Measurements on TiN (Fm-3m) at ambient pressure find a volume of 9.49 Å³/atom (diffraction). We ran PET-OMAD-S (machine-learned potential) on rock-salt TiN [Fm-3m] (at 12 GPa) and found that its volume is 8.9 Å³ per atom.

When VReS2Se2 [P3m1] is calculated with PBE+D3(BJ), the volume is 17.5 Å³ per atom.

We ran SCAN on B2 WMo [Pm-3m] and found that its volume is 15.6 Å³ per atom.

We ran PBE on Al3GaN4 [P3m1] and found that its volume is 10.9 Å³ per atom.